Computed values

Crystal; Symmetry; Case; Functional; Result; measured
CaCrO4; I41/amd; -; DFT (r2SCAN); "length of lattice vector a 7.260 angstrom; c 6.279 angstrom; density 3.133 g cm⁻³; mean NN distance 1.776 angstrom; Cr–neighbour distance averaged over the 4 closest atoms 1.654 angstrom"; a = 7.26, c = 6.35 Å (H0_3 type), density = 3.12 g/cm³
palladium silicide (Pd2Si); P-62m, No. 189; -; DFT (PBEsol); "length of lattice vector a 6.467 angstrom; c 3.446 angstrom; density 9.616 g cm⁻³; mean NN distance 2.456 angstrom"; a = 6.49, c = 3.45 Å (C22 type), density = 9.46 g/cm³ (hexagonal, large cell)
Hf4AlPb; I422, No. 97; -; DFT (r2SCAN); "length of lattice vector a 6.895 angstrom; c 5.434 angstrom; density 12.19 g cm⁻³; mean NN distance 2.849 angstrom"; -
Ta5Cr; C2/m, No. 12; uniaxially strained by -2% along [001]; DFT (r2SCAN); "length of lattice vector a 10.33 angstrom; lattice parameter b 3.222 angstrom; c 6.397 angstrom; density 15.68 g cm⁻³; mean NN distance 2.724 angstrom; shortest Ta nearest-neighbour distance 2.691 angstrom"; -
AgH4WNS4; I-4; -; r2SCAN+D3(BJ); "length of lattice vector a 7.903 angstrom; c 5.835 angstrom; density 3.992 g cm⁻³; mean NN distance 1.702 angstrom"; a = 7.971, c = 5.839 Å (powder diffraction)
IrIn6; P4/mmm, No. 123; biaxially strained by -1% in the (001) plane; DFT (r2SCAN); "length of lattice vector a 4.543 angstrom; c 8.113 angstrom; density 8.738 g cm⁻³; mean NN distance 2.887 angstrom; shortest In nearest-neighbour distance 2.756 angstrom; d_max from In to its first coordination shell 3.374 angstrom"; -
Cs4RbCuO2Te; P4/mmm; -; hybrid DFT (HSE06); "length of lattice vector a 5.986 angstrom; c 9.306 angstrom; density 4.184 g cm⁻³; mean NN distance 2.690 angstrom; shortest Cu nearest-neighbour distance 1.799 angstrom; d_max from Cu to its first coordination shell 1.799 angstrom"; -
Li2TaNb5O16; P1, No. 1; -; DFT (r2SCAN); "length of lattice vector a 5.028 angstrom; lattice parameter b 7.457 angstrom; c 7.509 angstrom; density 5.511 g cm⁻³; mean NN distance 1.900 angstrom"; -